## Ruddlesden-Popper Rb3Cd2Cl7
r2SCAN results
formation energy per atom: -1.84 eV atom⁻¹

## MgTi3C (Pm-3m, cubic), substitutional indium impurity at the magnesium site, site fraction 1/8
PET-OMAD-S (machine-learned potential) results
substitution energy E_sub: -1.25 eV

## Cr5Al(0 1 0) surface (Cmmm, orthorhombic), 12.1 Å thick film
optB86b-vdW results
remark: doubtful
total magnetic moment per atom: 0.39 Bohr magnetons per atom

## InGaBAs3 (P1), neutral In vacancy (site 2 of 2), 24-atom cell, from the pure elements
SCAN+rVV10 results
remark: doubtful: it includes the strain energy of another functional's geometry
formation enthalpy: 1.97 eV

## Ca3Mg4 (P63/m), (0001) surface, 13.6 Å film
rMS-RPBEl results
remark: doubtful: it includes the strain energy of another functional's geometry
specific surface energy: 0.49 J/m²

## SrMgP2O7 (strontium magnesium pyrophosphate) (C2, monoclinic)
PBEsol results
calculated density: 3.536 g/cm^3
average nearest-neighbor distance: 1.658 Å
unit cell dimension a: 6.791 Å
unit cell dimension b: 8.678 Å
length of lattice vector c: 4.602 Å
interaxial angle β in the conventional cell: 98.10 °

## Bi2Sb4Se3Te6 (P3m1, trigonal), neutral missing antimony atom (site 2 of 4), cell size N_atoms = 45
HSE06+D3(BJ) results
calculated largest Eg near the Fermi energy: 0.641 eV
calculated energy gap between occupied and unoccupied states: 0.000 eV

## TiTaCo2(1 1 0) surface (P4/mmm, tetragonal), 4.0 Å thick film
MS0 results
work function Φ: 4.17 eV

## CoCrFeO4 (Imma, orthorhombic), neutral missing oxygen atom (next to 1 Co, 2 Cr and 1 Fe), cell size N_atoms = 28
r2SCAN results
remark: not the ground state
avg. 1NN radial relaxation around the defect (+ outward, − inward): -0.001 Å
max. displacement of host atoms: 0.117 Å

## HfNb5C4 (P-1, triclinic)
rev-vdW-DF2 results
electronic DOS in a window of about ±0.4 eV centered on the Fermi energy: 0.449 states/eV per atom

## delafossite silver aluminum oxide (R-3m, rhombohedral), substitutional gold impurity at the silver site, site fraction 1/7
HSEsol results
calculated largest Eg near the Fermi energy: 2.628 eV
calculated energy gap between occupied and unoccupied states: 2.628 eV
experimental value: undoped AgAlO2 (3-layer polytype, R-3m): band gap 3.2 eV (powder, diffuse reflectance)

## HfZr3NbN5 (R3m, rhombohedral), neutral oxygen interstitial defect, cell size N_atoms = 30
r2SCAN results
max. displacement of host atoms: 0.400 Å